Simulation summary

PtNiGe (Amm2, No. 38) by GGA-PBE -> ΔH_f -0.33 eV atom⁻¹
ZrW5N6 (C2/m, No. 12) by GGA-PBEsol -> unit cell dimension a 9.824 Å, unit cell dimension b 4.183 Å, unit-cell parameter c 6.338 Å, crystal density 14.17 g cm⁻³, average nearest-neighbor distance 2.082 Å, ∠(a, c) of the conventional cell 100.0 °
SrTiO3 (Amm2), -1.5% uniaxial strain along [001] by GGA-PBE -> maximum distance from Sr to its first-shell neighbors 2.843 Å, mean ε_trans 0.279 %
SnSi3 (Fmm2, No. 42), +5.4% [100]/[001] shear strain by PET-MAD-S 1.6 (machine-learned potential) -> total energy per atom referenced to zero strain 8.038 meV per atom, shear stress 1.902 GPa
L11 NiCu (R-3m) by LAK (remark: doubtful) -> electronic density of states near the Fermi level (within about 0.2 eV) 0.730 states/eV per atom, spin polarisation near the Fermi level -59.01 %
HfTi3Si4 (Pmmm, No. 47), -1% (010) biaxial strain by PET-MAD-S 1.6 (machine-learned potential) -> average volume per atom 15.1 Å3/atom
IrCo2Pt (C2/m, No. 12), +2% biaxial (001) strain at constant perpendicular cell length by PET-OMat-S (machine-learned potential) -> total energy per atom referenced to zero strain 14.65 meV per atom, mean in-plane normal stress in the tension-positive convention 8.538 GPa
Al4PBi2Sb (P3m1) by GGA-PBE -> electronic density of states near the Fermi level (within about 0.2 eV) 0.052 states/eV per atom, isotropic shear modulus μ (Hill approximation) 25.22 GPa, Hill-averaged Young's modulus 64.36 GPa, single-crystal elastic constant C11 82.65 GPa, single-crystal elastic constant C12 34.53 GPa, single-crystal elastic constant C13 23.55 GPa
Pb2SnS2Se (I4mm, No. 107), ε_[100] = +1%, uniaxial by GGA-PBEsol -> average volume per atom 26.1 Å3/atom
LaPd5 (P6/mmm, No. 191), +3% (0001) biaxial strain by SCAN -> average volume per atom 18.8 Å3/atom; vs measured: unstrained LaPd5 (P6/mmm): volume = 17.97 Å³/atom (diffraction)
TiV2NbO8 (Cmm2, No. 35), ε_[001] = -2%, uniaxial by GGA-PBEsol -> magnetization M 0.25 μB/atom
W2SeTe3 (P3m1) by PET-OMAD-S+D3(BJ) (machine-learned potential) (remark: without LO-TO splitting) -> highest Γ-point phonon frequency 279 cm^-1
Mg5S4Te (I-4m2, No. 119) by r²SCAN -> electron band mass 0.31 m₀
TiNb2N3 (I4/mmm) by rev-vdW-DF2 (remark: doubtful: it includes the strain energy of another functional's geometry) -> ΔH_f -1.48 eV atom⁻¹
GeSi2O6 (C2), +1.6% biaxial strain in the (100) plane by PET-OMAD-S (machine-learned potential) -> average volume per atom 13.4 Å3/atom
SrZn2P2 (P-3m1, No. 164) by LDA -> average volume per atom 19.4 Å3/atom
K2Au2Zr2PN3 (Fmm2, No. 42) by PET-OMAD-S (machine-learned potential) -> ΔH_f -0.55 eV atom⁻¹
TlGaSSe (P-6m2, No. 187) by PET-OMat-S+D3(BJ) (machine-learned potential) -> isotropic shear modulus μ (Hill approximation) 14.26 GPa, Hill-averaged Young's modulus 36.71 GPa, single-crystal elastic constant C11 70.13 GPa, single-crystal elastic constant C12 21.68 GPa, single-crystal elastic constant C13 13.50 GPa, single-crystal elastic constant C33 36.61 GPa
Ag (Fm-3m, No. 225) by GFN1-xTB (tight binding) -> average volume per atom 18.9 Å3/atom; vs measured: volume = 16.87 Å³/atom (diffraction)
beta-H2CoO2, -0.5% (0001) biaxial strain by LDA+U -> magnetization M 0.60 μB/atom
InAl2GaPAs3 (Pm, No. 6), +1.5% biaxial (001) strain at constant perpendicular cell length by MS2 (remark: doubtful) -> directional harmonic mean hole mass ⟨1/m_h*⟩⁻¹ 0.215 m₀
Mg3SbBi (P3m1, No. 156), -0.8% (0001) biaxial strain by GGA-PBEsol -> average volume per atom 26.3 Å3/atom
Rb2S3 (Cmc21), -0.5% biaxial strain in the (100) plane by PET-OMat-S (machine-learned potential) -> average volume per atom 31.9 Å3/atom; vs measured: unstrained Rb2S3 (Cmc21): volume = 30.28 Å³/atom (diffraction)
LiAg2 (P2/m, No. 10) by revTPSS (remark: doubtful: it includes the strain energy of another functional's geometry) -> ΔH_f -0.09 eV atom⁻¹
CoNi3Si8 (Cmmm), +3% uniaxial strain along [010] by GFN1-xTB (tight binding) -> total energy per atom referenced to zero strain 0.513 meV per atom, uniaxial stress σ (positive in tension) 0.168 GPa
ThGeSe (I4/mmm, No. 139) by PET-MAD-S 1.6 (machine-learned potential) -> K_0 90 GPa
BAs, 2D slab by GGA-PBEsol -> VBM depth below vacuum 4.97 eV
BiCu (P6_3/mmc, No. 194) by MACE-MPA-0 (machine-learned potential) -> frequency of the lowest Γ-point optical mode (negative values denote imaginary frequencies) 43.69 cm^-1
WS2 (P6_3/mmc, No. 194), lattice fixed to that of WSe2 by rev-vdW-DF2 -> K_0 27 GPa; vs measured: unstrained WS2 (P63/mmc): bulk modulus = 61 GPa
Ge2Bi2Te5 (Cm), +1% biaxial strain in the (010) plane by GGA-PBEsol (remark: doubtful: the gap is so narrow that the bands may be inverted) -> electron band mass 0.16 m₀
CaRh2O4 (Fd-3m) by GGA-PBE -> unit cell dimension a 8.977 Å, crystal density 5.690 g cm⁻³, average nearest-neighbor distance 2.109 Å, shortest Rh–neighbor distance in the first coordination shell 2.087 Å, maximum distance from Rh to its first-shell neighbors 2.087 Å
Ta2Nb3N5 (P-6m2), -1.5% biaxial strain in the (0001) plane by PET-OMat-S (machine-learned potential) -> total energy per atom referenced to zero strain 12.14 meV per atom, mean in-plane normal stress in the tension-positive convention -11.94 GPa